First-principles data

Sr-åkermanite (strontium magnesium disilicate), pH: 7; a Pourbaix diagram (r2SCAN, with tabulated energies of ions and oxides); aqueous decomposition free energy ΔG$_{pbx}$ at 1.23 V and pH 7: 0.17 eV/atom; fraction of non-O, non-H atoms dissolved or released as gas at pH 7 and 1.23 V: 100 %; volume ratio of oxygen-containing solid products to the parent phase at pH 7 and 1.23 V: 0.0